First-principles data

When C substituting for N (next to 3 La, 1 N and 3 Ti) in La2TiMoN4 (space group P-6m2) (1 in 16) is calculated with DFT (LDA), the DOS near EF (about ±0.4 eV) is 0.234 states/eV per atom.
When a (001)-oriented rock salt cadmium oxide surface (11.8 Å film) is calculated with RPBE, the γ_surf is 0.54 J m⁻². Experimentally, CdO (Fm-3m) has a mean surface energy of 0.5 J/m² (rough surface enthalpy from heat of dissolution of powder, heat of solution calorimetry).
We ran PET-OMat-S (machine-learned potential) on rhombohedral TiSi4C5 (space group R3m, no. 160) and found that its bulk elastic modulus is 193 GPa.
When a (100)-oriented tetragonal YSc2InN4 surface (space group I-4m2, no. 119) (4.6 Å film) is calculated with PET-MAD-S 1.6+D3(BJ) (machine-learned potential), the γ_surf is 1.33 J m⁻².
We ran rVV10 on a freestanding sheet of rhombohedral InSbSe3 (space group R3m, no. 160) (1 layer) and found that its formation energy is -0.29 eV/atom.
We ran DFT-PBE on Co4AlSiO8 (space group I-4m2) and found that its DOS near EF (about ±0.4 eV) is 0.587 states/eV per atom, its spin polarization around the Fermi energy is -88.40 % and its maximum spin magnetic moment on a single atom is 2.614 Bohr magnetons.
When the (010) face of monoclinic HZO (HfZrO4) (space group Pc, no. 7) (10.5 Å film) is calculated with PBE0@PBE, the calculated minimum direct energy gap is 6.560 eV.
We ran MACE-MPA-0 (machine-learned potential) on hexagonal Mn3Pt (space group P6_3/mmc, no. 194) and found that its formation energy is -0.19 eV/atom.
We ran PW91 on a (110)-oriented body-centered cubic tantalum surface (21.1 Å film) and found that its DOS near EF (about ±0.2 eV) is 1.337 states/eV per atom.
When a sheet of CuSb2GaSe5 (space group P3m1) (1 layer) is calculated with DFT-PBE, the calculated band gap is 0.00 eV.
We ran DFT-PBEsol on the (10-10) face of hexagonal silicon carbide (SiC) (space group P6_3/mmc, no. 194) (4.9 Å film) (remark: doubtful: the gap is so narrow that the bands may be crossed or inverted) and found that its calculated minimum direct energy gap is 0.469 eV. In experiments on bulk SiC (cubic, F-43m), the smallest direct gap is 6.0 eV (300 K).
When a freestanding sheet of SiGe5P6 is calculated with DFT-PBE, the E_mix (reference: GeP and SiP sheets of the same type) is 2.030 meV atom⁻¹.
When AgCuNiSn (space group Pmm2) is calculated with PW91, the DOS near EF (about ±0.4 eV) is 0.434 states/eV per atom.
We ran r²SCAN+rVV10 on a neutral Se vacancy in orthorhombic SiSe2 (space group Ibam) (36-atom cell, Si-rich) (remark: doubtful: it includes the strain energy of another functional's geometry) and found that its formation energy E_f is 1.56 eV.
When rhombohedral LaYAl2O6 (space group R32, no. 155) is calculated with DFT-PBEsol, the formation energy is -3.43 eV/atom.
We ran DFT-PBE on the (110) face of tetragonal indium (In) (space group I4/mmm, no. 139) (4.9 Å film) and found that its mean nearest-neighbour (NN) spacing is 3.360 angstrom and its slab thickness between the outermost nuclei is 2.484 angstrom.
We ran DFT-PBEsol on a (110)-oriented tetragonal TiPdZn2 surface (space group P4/mmm, no. 123) (6.4 Å film) and found that its calculated band gap is 0.00 eV.
When a S substitutional on O (site 2 of 4) in monoclinic HfZr2TiO8 (space group P2, no. 3) (1 in 32) is calculated with r²SCAN+D3(BJ)-ATM (remark: doubtful: it includes the strain energy of another functional's geometry), the energy of substitution is 4.36 eV.
We ran DFT-r2SCAN on a (001)-oriented rock salt zirconium carbide surface (14.1 Å film) (remark: doubtful: it includes the strain energy of another functional's geometry) and found that its γ_surf is 1.71 J m⁻². In the lab, ZrC (Fm-3m) shows a mean surface energy of 0.9 J/m².
We ran HSE06@PBE on a freestanding sheet of bulk Janus 3R-MoSSe (2 layers) and found that its calculated band gap is 1.41 eV. Experimentally, MoSSe (P3m1) has an optical gap of 1.68 eV (film, 1 layer, photoluminescence).
When a neutral Hf vacancy in HfO2 (space group P42/nmc) (under +2.25% of biaxial strain in the (001) plane, 24-atom cell, Hf-rich) is calculated with DFT (LDA), the formation energy E_f is 17.33 eV.
When CdHgZnS3 (space group P3m1) is calculated with PET-MAD-S 1.6 (machine-learned potential) (remark: without LO-TO splitting), the maximum zone-center phonon frequency (no LO-TO splitting) is 323 cm⁻¹.
When a (11-20)-oriented trigonal MgCdS2 surface (space group P3m1, no. 156) (4.1 Å film) is calculated with DFT-PBEsol, the calculated minimum direct energy gap is 2.922 eV.
When a Bi substitutional on Te in trigonal HfZrSe3Te (space group P3m1, no. 156) (1 in 4) is calculated with DFT-r2SCAN, the DOS near EF (about ±0.4 eV) is 0.222 states/eV per atom.